compound, symmetry, case, theory, remark, result, experimental value
O7 Sr2 Ta2, "Cmc2_1, no. 36", "(001) biaxial strain, ε = +1%", DFT (r2SCAN), -, average volume per atom 14 Å3/atom, unstrained O7 Sr2 Ta2 (Cmc21): volume = 13.84 Å³/atom (diffraction)
Ag1 Al1 Cu1 Pt1, "Pmmm, no. 47", -, DFT (PBEsol), -, average volume per atom 14 Å3/atom, -
CrRh6Sn, P4/mmm, -, DFT (r2SCAN), -, average volume per atom 14 Å3/atom, -
Cr3 Fe1, "Cmcm, no. 63", "biaxially strained by -2.4% in the (001) plane, cell otherwise fixed", DFT (PBEsol), "doubtful: the cells may be in different spin or electronic states, so their differences needn't come from the stated change", electronic density of states near the Fermi level (within about 0.2 eV) 1.155 states/eV per atom, -
Sc2NbSbO8, Cmmm, on the lattice of Sc2BiSbO8, mTASK, -, conduction-band effective mass 0.90 m_0, -
Cu1 Mo1 Rh4, "I422, no. 97", -, DFT (r2SCAN), -, heat of formation 0.2 eV atom⁻¹, -
MgHg4STe4, Imm2, -, DFT (PBEsol), -, calculated band gap 0.0 eV, -
MgSc2S4, Fd-3m, +3% uniaxial strain along [001], DFT (PBEsol), -, static relative permittivity 16, -
Ge4 Se1 Te3, "Pm, no. 6", uniaxial strain ∥ [100]: -0.8%, rev-vdW-DF2, -, orientationally averaged effective hole mass (harmonic average) 0.135 m_0; energy relative to the unstrained structure 0.241 meV/atom; σ_uniaxial (tensile > 0) -0.323 GPa, -
Ta5Mo3, P4/mmm, -, DFT (r2SCAN), -, heat of formation -0.2 eV atom⁻¹, -
orthorhombic perovskite MgGeO3, -, -, HSE06@PBE, -, calculated minimum direct band gap 4.959 eV, "MgGeO3 (Pbca): optical gap = 5.68 eV (polycrystal, 295 K, diffuse reflectance)"
Nb1 W1 Zr10, "P-1, no. 2", -, DFT (r2SCAN), -, ρ 7.436 g/cc; mean nearest-neighbor separation 2.885 angstrom; a 5.829 angstrom; b-axis length 7.064 angstrom; c lattice constant 7.630 angstrom; mean distance d_avg of the 8 nearest atoms from the Nb site 2.959 angstrom, -
Ge4 Pt1 S3 Te2, "I4mm, no. 107", -, DFT (PBEsol), -, heat of formation -0.1 eV atom⁻¹, -
Ag1 Nb2 Pd3, "P4mm, no. 99", -, DFT (PBEsol), -, electronic density of states near the Fermi level (within about 0.2 eV) 0.697 states/eV per atom, -
Co1 Ge1 Zr2, "P2_1/m, no. 11", -, PET-OMat-S (machine-learned potential), -, bulk modulus B0 130 GPa, -
Ag4 Al1 Cu3, "I4/mmm, no. 139", fixed Pt4Cu3Al cell, PET-OMAD-S (machine-learned potential), -, elastic constant C44 96.85 GPa; νH 0.398; polycrystalline P-wave velocity 4.854 km s⁻¹; polycrystalline transverse sound velocity 1.995 km s⁻¹; elastic Debye temperature θD 283.1 K, -
Cd1 Hg2 Mg1 Se4, "I-42m, no. 121", -, SG4, doubtful: the gap is so narrow that the bands may be inverted, conduction-band effective mass 0.03 m_0, -
Cr5B3, I4/mcm, -, SCAN+rVV10, -, calculated band gap 0.0 eV, "band gap = 0 eV (metallic, no gap)"
Bi1 In1, "C2/m, no. 12", -, DFT (PBEsol), -, electronic density of states near the Fermi level (within about 0.4 eV) 0.433 states/eV per atom, -
Ge1 Mn1 Ni1, "P6_3/mmc, no. 194", -, PBEsol+DMFT, -, largest paramagnetic-state d-shell local moment at long times 2.783 μ_B; maximum instantaneous local moment of a d shell 3.132 μ_B, -
As1 B4 Bi1 Sb2, "Amm2, no. 38", "biaxially strained by +1.6% in the (001) plane, cell otherwise fixed", DFT (r2SCAN), -, calculated band gap 0.5 eV, -
Mo5 Ta2, "I4/mmm, no. 139", -, DFT (r2SCAN), -, electronic density of states near the Fermi level (within about 0.2 eV) 0.478 states/eV per atom; arithmetic mean of the Voigt and Reuss shear moduli 107.9 GPa; E_Hill 283.6 GPa; elastic constant C11 447.1 GPa; elastic constant C12 159.7 GPa; elastic constant C13 158.2 GPa, -
Al6 As1 N2 P3, "P3m1, no. 156", "(0001) biaxial strain, ε = +2%", DFT (LDA), -, calculated band gap 0.0 eV, -
Al2 Ge1 Mg1 O6, "R-3, no. 148", -, DFT (r2SCAN), -, average volume per atom 10 Å3/atom, -